| compound | symmetry | system | theory | remark | highest-frequency Γ mode without LO–TO splitting [cm⁻¹] | observed |
|---|---|---|---|---|---|---|
| KBeN | Cmce | - | r2SCAN | without LO-TO splitting | 886 | - |
| YGe2NbO8 | I-4m2 | - | PET-OMat-S (machine-learned potential) | without LO-TO splitting | 844 | - |
| CaMgGe | F-43m | - | PET-OMAD-S (machine-learned potential) | without LO-TO splitting | 220 | - |
| TiSeTe | F-43m, No. 216 | - | r2SCAN | without LO-TO splitting | 282 | - |
| RbCdYBr5Cl | P1 | +1% uniaxial strain along [001] | r2SCAN | without LO-TO splitting | 248 | - |
| MgRuGe<sub>2</sub>O<sub>6</sub> | C2/m, No. 12 | using the MgRuPb<sub>2</sub>O<sub>6</sub> cell parameters | PBEsol | without LO-TO splitting | 607 | - |
| MgGeSe2 | R-3m | - | r2SCAN | without LO-TO splitting | 251 | - |
| L12 Fe<sub>3</sub>Pt | - | under biaxial strain of -3% in the (111) plane | MEAM (force field) | without LO-TO splitting | 266 | - |
| Ba<sub>4</sub>N<sub>2</sub>FCl | R-3m, No. 166 | - | PBEsol | without LO-TO splitting | 420 | - |
| GaGeP | P3m1 | +3% shear strain between [0001] and [11-20] | r2SCAN | without LO-TO splitting | 378 | - |
| Hg<sub>5</sub>ZnS<sub>2</sub>Te<sub>4</sub> | P3m1, No. 156 | - | PBEsol | without LO-TO splitting | 294 | - |
| YAu<sub>5</sub> | P6/mmm, No. 191 | - | HSE06 | without LO-TO splitting | 210 | - |
| MgV<sub>2</sub>Te<sub>4</sub> | C2/m, No. 12 | - | MACE-MPA-0 (machine-learned potential) | without LO-TO splitting | 231 | - |
| MgZr<sub>3</sub>Ti<sub>2</sub> | P4/mmm, No. 123 | - | HSE06 | without LO-TO splitting | 241 | - |
| layered perovskite Sr<sub>2</sub>VO<sub>4</sub> | - | - | PET-OMat-S (machine-learned potential) | without LO-TO splitting | 581 | highest zone-centre phonon 612 cm⁻¹ (tetragonal K2NiF4-type, ceramic, 13 K, infrared reflectivity) |
| Ti4TaV3Mn2 | Amm2 | +2% uniaxial strain along [100] | PBEsol | without LO-TO splitting | 311 | - |
| ordered In<sub>0.5</sub>Ga<sub>0.5</sub>I<sub>3</sub> | C2, No. 5 | - | PET-MAD-S 1.6+D3(BJ) (machine-learned potential) | without LO-TO splitting | 181 | - |
| HfFeIrTl | F-43m | - | MACE-MPA-0 (machine-learned potential) | without LO-TO splitting | 150 | - |
| Cd<sub>6</sub>MgTe<sub>7</sub> | R3m, No. 160 | - | r2SCAN | without LO-TO splitting | 266 | - |
| Hf<sub>2</sub>PdSi<sub>2</sub> | Immm, No. 71 | - | r2SCAN | without LO-TO splitting | 461 | - |
| Be<sub>2</sub>Hg<sub>2</sub>ZnS<sub>5</sub> | I-4m2, No. 119 | - | r2SCAN | without LO-TO splitting | 569 | - |
| ScIn<sub>2</sub>AlN<sub>4</sub> | Cmmm, No. 65 | - | PET-MAD-S 1.6 (machine-learned potential) | without LO-TO splitting | 684 | - |
| SnPb<sub>3</sub>Se<sub>3</sub>Te | R3m, No. 160 | - | MACE-MPA-0 (machine-learned potential) | without LO-TO splitting | 143 | - |
| SnSiO4 | Pmmm | - | rigid-ion Morse (force field) | without LO-TO splitting | 989 | - |
| In4BiSb3 | P-43m | +0.8% uniaxial strain along [001] | PBEsol | without LO-TO splitting | 167 | - |
| CaNiC | P42/mmc | on the lattice of CaNiN | SOGGA | without LO-TO splitting | 944 | - |
| nickel monoboride | Cmcm, No. 63 | [100]–[010] shear strain: +6.75% | PBEsol | without LO-TO splitting | 788 | - |
| Mn<sub>2</sub>CoZn | P4mm, No. 99 | - | r2SCAN | doubtful: two programs disagree under PBEsol; without LO-TO splitting | 255 | - |
| fluorine | R-3m, No. 166 | pressurized to 2 GPa | r2SCAN+D3(BJ) | without LO-TO splitting | 1034 | - |
| barium digermanide | P-3m1, No. 164 | - | rev-vdW-DF2 | without LO-TO splitting | 202 | - |
| Pt<sub>3</sub>Pd | I4/mmm, No. 139 | - | MACE-MPA-0 (machine-learned potential) | without LO-TO splitting | 190 | - |
| SrRuTeO<sub>6</sub> | P312, No. 149 | pressurized to 10 GPa | vdW-DF2 | without LO-TO splitting | 662 | - |